DFT results

Compound & Space group & System & Functional & Remark & Ionization potential [eV] & measured \\
\hline
Ga2AlAs2Sb & Cm & (010) surface, 8.4 Å film & PBEsol+D3 & - & 4.87 & - \\
Tl$_2$O (thallium(I) oxide) & - & N$_{\mathrm{O}}$ in a sheet, doped with 11.1% nitrogen & r2SCAN & - & 4.74 & - \\
CdZnS2 & P3m1 & (11-20) surface, 5.9 Å film & PBEsol & - & 6.11 & - \\
InGaSeTe & - & 2D sheet & PBE & doubtful & 4.85 & - \\
TiRuTe & F-43m & (110) surface, 10.7 Å film & WC & - & 4.08 & - \\
galena (lead(II) sulfide) & - & (110)-oriented surface, d$_{slab}$ = 12.5 Å & PBE & - & 4.45 & PbS (Fm-3m): ionisation energy = 5 eV (photoemission threshold) \\
BaSrHfZrO6 & I-4 & (100) surface, 11.7 Å film & revTPSS & - & 5.76 & - \\
InCl & Cmcm & (001) surface, 20.3 Å film & HSE06@PBE & - & 5.23 & - \\
(11-20)-oriented TiSiC$_2$ surface & R3m & d$_{slab}$ = 6.3 Å & LDA & - & 4.23 & - \\
(110)-oriented SrMgSe$_2$ surface & P4/mmm & d$_{slab}$ = 5.9 Å & r2SCAN & - & 4.93 & - \\
CrBr3 & R-3 & sheet, 2 layers & LDA & - & 6.25 & - \\
WMoSe$_4$ & Pmma & 2D sheet, 2-layer & LDA & - & 5.26 & - \\
MgFeClI2Br & - & sheet & r2SCAN & doubtful & 5.50 & - \\
In$_3$Se$_2$S & Cm & 2D sheet, number of layers: 1 & PBE+D3(BJ) & - & 6.10 & - \\
MoSeTe & R3m & 2D sheet, number of layers: 1 & LDA & doubtful & 5.83 & - \\
GaAl2N2As & P21 & (100) surface, 5.2 Å film & PBE & - & 5.59 & - \\
(11-20)-oriented ilmenite-type magnesium metagermanate surface & R-3 & d$_{slab}$ = 4.9 Å & LDA & - & 7.16 & - \\
AgP2 & P21/c & (001) surface, 14.2 Å film & PBE & - & 5.23 & - \\
(11-20)-oriented MgCd$_2$S$_2$Se surface & P3m1 & d$_{slab}$ = 4.2 Å & PBE & - & 6.16 & - \\
(100)-oriented PbMgO$_2$ surface & P4/nmm & d$_{slab}$ = 6.4 Å & PBE & - & 5.49 & - \\
(010)-oriented MgZn$_2$O$_3$ surface & Imm2 & d$_{slab}$ = 14.5 Å & HSE06@PBE & - & 7.60 & - \\
HfNbO4 & Pmmn & (010) surface, 7.2 Å film & LDA & - & 3.70 & - \\
AuBr (gold(I) bromide) & - & S$_{\mathrm{Br}}$ in a sheet, 1/18 substitution & HSE06 & - & 5.73 & - \\
β-hafnium nitride chloride & - & 2D sheet, number of layers: 1 & PBEsol & - & 6.69 & - \\
ZrTiO4 & Pc & (010) surface, 14.9 Å film & PBEsol & - & 7.17 & - \\
(100)-oriented InGaAs$_2$ surface & C2 & d$_{slab}$ = 8.4 Å & PBE & - & 4.96 & - \\
Mo2S3Te & Cm & sheet, 1 layer & PBE+D3(BJ) & doubtful & 6.00 & - \\
LiCuClBr & P3m1 & (11-20) surface, 15.5 Å film & HSE06 & - & 6.20 & - \\
HfO$_2$ (hafnia) & - & film with its surfaces parallel to the (001) planes, about 8 Å thick, with zirconium in place of the outermost hafnium & PBEsol & - & 5.09 & - \\
(100)-oriented Al$_4$BSb$_5$ surface & Imm2 & d$_{slab}$ = 8.4 Å & PBE & - & 4.80 & - \\
(110)-oriented 3C-gallium phosphide surface & - & d$_{slab}$ = 9.6 Å & HSE06@PBE & - & 5.76 & ionisation energy = 5.95 eV ((110) face) \\
(11-20)-oriented Ga$_3$As$_2$Sb surface & P3m1 & d$_{slab}$ = 4.1 Å & HSEsol & - & 5.55 & - \\